Q: What does r²SCAN give for the Fe-Co-Ni compound FeCo₇Ni₂ in P1̄, no. 2?
A: The magnetisation μ0M is 1.83 T and the DOS spin polarization at EF is -70 %.

Q: What does r²SCAN give for Ca₃BiO₆ (calcium bismuth oxide) in R3̄, no. 148?
A: The magnetisation μ0M is 0.077 T and the DOS spin polarization at EF is -100 %.

Task: estimate the r²SCAN result for Fe2NiPd in I4/mmm.
Answer: magnetisation μ0M 1.64 T and DOS spin polarization at EF -57 %

Q: What does r²SCAN give for Fe₇SnN₂ (iron tin nitride) in P4/mmm, no. 123?
A: The magnetisation μ0M is 1.81 T and the DOS spin polarization at EF is -71 %.

Task: estimate the r²SCAN result for cubic Mn₂RhSn.
Answer: magnetisation μ0M 0.050 T and DOS spin polarization at EF -21 %
Experimentally, Mn2RhSn (inverse tetragonal Heusler, I-4m2) has a saturation moment per atom of 0.4925 μB (1.8 K, SQUID magnetometry).

Task: estimate the r²SCAN result for the Pd-Pt-Au compound Pd₃PtAu in P2₁/c, no. 14.
Answer: magnetisation μ0M 0.20 T and DOS spin polarization at EF -51 %

Q: What does r²SCAN give for CaCo₄B₄ (calcium cobalt boride) in P4₂/n, no. 86?
A: The magnetisation μ0M is 0.12 T and the DOS spin polarization at EF is -12 %.

Task: estimate the r²SCAN result for the Ce-Pd-Cd compound CePdCd in P6̄2m, no. 189.
Answer: magnetisation μ0M 0.20 T and DOS spin polarization at EF 18 %